Compound & Symmetry & System & Method & Calculated smallest direct gap [eV] & experimental value \\
\hline
BaSr2In4O9 & R32 & - & HSE06 hybrid DFT & 3.057 & - \\
strontium telluride & P63/mmc, hexagonal & +2.4% uniaxial strain parallel to [11-20] & DFT (PBEsol) & 1.905 & unstrained SrTe (Fm-3m): smallest direct gap = 3.6 eV (optical spectroscopy) \\
ordered Mg0.5Zn0.5O & R3m, rhombohedral & at p = 2 GPa & ωB97X & 8.431 & Mg0.5Zn0.5O (alloy, P63mc): band gap = 4.5 eV (film) \\
NaIn3P2Te2 & P-4m2, tetragonal & under biaxial strain of -1% in the (001) plane & r2SCAN+rVV10 & 0.883 & - \\
ordered AgBS0.5TeSe0.5 & C2, monoclinic & - & revTPSS & 1.039 & - \\
Si2CN4 & Aea2, orthorhombic & [001]–[100] shear strain: +2.25% & GW (G₀W₀@r2SCAN) & 6.855 & - \\
Li5PS & P4/mmm, tetragonal & -0.8% uniaxial strain parallel to [001] & HSE06 hybrid DFT & 2.866 & - \\
ScSbSe3 & P21/m, monoclinic & - & r2SCAN meta-GGA & 1.055 & - \\
Cs2BiOF5 & I4mm, tetragonal & - & r2SCAN meta-GGA & 2.412 & - \\
RbNa2CuO2 & I4mm, tetragonal & using the KNa2CuO2 cell parameters & TASK & 3.460 & - \\
alpha-MgCl2 & R-3m & +3.6% shear strain between [1-100] and [11-20] & r2SCAN+D4 & 6.449 & unstrained MgCl2 (R-3m): band gap = 9.2 eV \\
ordered Ca2BO3Br0.5Cl0.5 & P3m1, trigonal & - & optB88-vdW & 3.377 & - \\